With EAM (force field), we obtain for Pt3AuAg (space group P-1) a compression modulus of 227 GPa.
Calculations on monoclinic YLa$_{3}$O$_{6}$ (space group Pm, monoclinic) with PBEsol yield a compression modulus of 124 GPa.
Calculations on SnPbS2 (space group P4/mmm) with LDA yield a compression modulus of 66 GPa.
With PBE, we obtain for TaVC (space group P3m1) a compression modulus of 234 GPa.
Calculations on tetragonal In$_{2}$Ni$_{3}$LiMg$_{2}$ (space group P$\bar{4}$m2, tetragonal) with SevenNet-l3i5 (machine-learned potential) yield a compression modulus of 88 GPa.
With rigid-ion Morse (force field), we obtain for orthorhombic SnSiGe$_{2}$O$_{8}$ (space group Pmmm, orthorhombic) a compression modulus of 269 GPa.
With MACE-MPA-0 (machine-learned potential), we obtain for triclinic Cr$_{2}$WMoSi$_{8}$ (space group P$\bar{1}$, triclinic) a compression modulus of 231 GPa.
With PBEsol, we obtain for KNaY4Cu2S8 (space group Amm2) a compression modulus of 58 GPa.
With MACE-MPA-0+D3(BJ) (machine-learned potential), we obtain for monoclinic Al$_{2}$GaInZn$_{2}$O$_{8}$ (space group C2/m, monoclinic) a compression modulus of 175 GPa.
With SevenNet-l3i5 (machine-learned potential), we obtain for rhombohedral AlScO$_{3}$ (space group R3c, rhombohedral) a compression modulus of 185 GPa. In the lab, AlScO3 (GdFeO3-type perovskite, Pnma) shows a bulk modulus of 218 GPa (isothermal, from high-pressure compression).
With SevenNet-l3i5 (machine-learned potential), we obtain for monoclinic Hf$_{2}$In$_{2}$O$_{7}$ (space group C2/m, monoclinic) (remark: doubtful: the cell is unstable against strain in DFT) a compression modulus of 107 GPa.
With MACE-MPA-0+D3(BJ) (machine-learned potential), we obtain for Ca3MgSi2 (space group Pn-3m) a compression modulus of 44 GPa.
Calculations on trigonal SnC$_{3}$Si$_{12}$ (space group P3m1, trigonal) with MACE-MPA-0 (machine-learned potential) yield a compression modulus of 85 GPa.
Calculations on orthorhombic TaTiGe$_{2}$Si$_{2}$ (space group F222, orthorhombic) with MACE-MPA-0 (machine-learned potential) yield a compression modulus of 170 GPa.
With MACE-MPA-0 (machine-learned potential), we obtain for rhombohedral AlInO$_{3}$ (space group R$\bar{3}$c, rhombohedral) a compression modulus of 176 GPa.
With PET-OMat-S (machine-learned potential), we obtain for tetragonal ThGeSe (space group I4/mmm, tetragonal) a compression modulus of 87 GPa.
Calculations on tetragonal AlRuTi$_{2}$ (space group P4/mmm, tetragonal) with MACE-MPA-0 (machine-learned potential) yield a compression modulus of 126 GPa.
With LDA, we obtain for AgInTe2 (space group I-42d) a compression modulus of 50 GPa. Measurements on it find a bulk modulus of 34.01 GPa (powder).
Calculations on orthorhombic NiCoFe$_{2}$ (space group Pmmm, orthorhombic) with MACE-MPA-0 (machine-learned potential) yield a compression modulus of 147 GPa.
Calculations on WMoSO3 (space group Amm2) with PET-MAD-S 1.6 (machine-learned potential) yield a compression modulus of 193 GPa.
With SevenNet-0 (machine-learned potential), we obtain for tetragonal CdCo$_{2}$Si (space group P4/mmm, tetragonal) a compression modulus of 186 GPa.
With PET-OMat-S (machine-learned potential), we obtain for monoclinic Al$_{8}$Nb$_{3}$ (space group C2/m, monoclinic) a compression modulus of 126 GPa.
Calculations on rhombohedral In$_{2}$Zn$_{2}$MgO$_{6}$ (space group R3m, rhombohedral) with SevenNet-l3i5 (machine-learned potential) yield a compression modulus of 128 GPa.
With SevenNet-l3i5 (machine-learned potential), we obtain for trigonal ZnMgO$_{2}$ (space group P3m1, trigonal) a compression modulus of 120 GPa.